According to GGA-PBE, TaVN₂ (P3m1) (at 1.5 GPa) has a V/N of 11.8 Å³ per atom.
According to PET-OMat-S (machine-learned potential), Pu2C3-type Lu2C3 (I-43d) has a V/N of 12.8 Å³ per atom.
At the GGA-PBEsol level, LiAlSn₂O₆ (P4/mmm) shows a V/N of 12.7 Å³ per atom.
At the MACE-MPA-0 (machine-learned potential) level, PbSiGe₂ (P3m1) (-2% biaxial strain parallel to (11-20)) shows a V/N of 26.1 Å³ per atom.
At the EAM (force field) level, ZrTaCu₂ (P4mm) shows a V/N of 15.4 Å³ per atom.
At the DFT-LDA level, ScMn₂AlC (P4/mmm) ((100)-layered antiferromagnetic order) shows a V/N of 12.1 Å³ per atom.
According to r2SCAN meta-GGA, ordered W₀.₅Mo₀.₅N (P6₃/mmc) has a V/N of 10.1 Å³ per atom.
According to MACE-MPA-0 (machine-learned potential), InGa3O6 (Cm) (at 6 GPa) has a V/N of 10.8 Å³ per atom.
According to PBE+U, Sr₂FeAl₃O₈ (P2₁) has a V/N of 14.6 Å³ per atom.
According to SevenNet-l3i5 (machine-learned potential), BiRuAl₂O₆ (R3) has a V/N of 10.7 Å³ per atom.
According to DFT-LDA, Zn8S3Se3Te2 (P3m1) has a V/N of 21.7 Å³ per atom.
According to PET-OMAD-S (machine-learned potential), Zn7HgSe6Te2 (Amm2) has a V/N of 24.5 Å³ per atom.
At the PET-OMat-S (machine-learned potential) level, Ga₂AlAsSb₂ (Imm2) shows a V/N of 27.8 Å³ per atom.
Measurements on unstrained BaTiO3 (R3m) find a volume of 12.83 Å³/atom (diffraction). At the GGA-PBE level, rhombohedral barium metatitanate (+1% uniaxial deformation along [0001]) shows a V/N of 13.7 Å³ per atom.
At the PET-MAD-S 1.6 (machine-learned potential) level, La₂ScAlO₆ (I4/m) shows a V/N of 12.0 Å³ per atom.
Experiment gives HfN (Fm-3m) a volume of 11.53 Å³/atom (diffraction). At the PET-OMAD-S (machine-learned potential) level, hafnium(III) nitride (P6₃/mmc) shows a V/N of 11.3 Å³ per atom.